First-principles data

Within HSE06@PBE, barium calcium tungstate (Ba2CaWO6) (I4/m) is found to have a theoretical smallest direct gap of 4.779 eV. In experiments on it, the optical gap is 3.6 eV (at room temperature, from the onset of optical absorption). Within HSE06@PBE, rhombohedral molybdenum disulfide is found to have a theoretical smallest direct gap of 2.280 eV. ScMgSe2I (I-4m2) was studied in r2SCANh, where its theoretical smallest direct gap equals 2.894 eV. Within PBEsol, ordered Al0.2Sc0.8N (I4/m) (-0.75% uniaxial strain parallel to [001]) (remark: doubtful: the gap is so narrow that the bands may be crossed or inverted) is found to have a theoretical smallest direct gap of 1.023 eV. ordered Sn0.5Si0.5O2 (Cmmm) (+1.6% equibiaxial strain in (001)) was studied in LDA, where its theoretical smallest direct gap equals 1.692 eV. Rb3As5O9 (P31m) (in the Cs3As5O9 lattice) was studied in PBEsol, where its theoretical smallest direct gap equals 3.040 eV. silver selenide (Ag2Se) (Pn-3m) was studied in HSE06@PBE, where its theoretical smallest direct gap equals 2.607 eV. Experiment gives Ag2Se (P212121) a band gap of 0.15 eV. Within PBE, TiZrSrBaO6 (Pmmm) (under an applied pressure of 2 GPa) is found to have a theoretical smallest direct gap of 2.379 eV.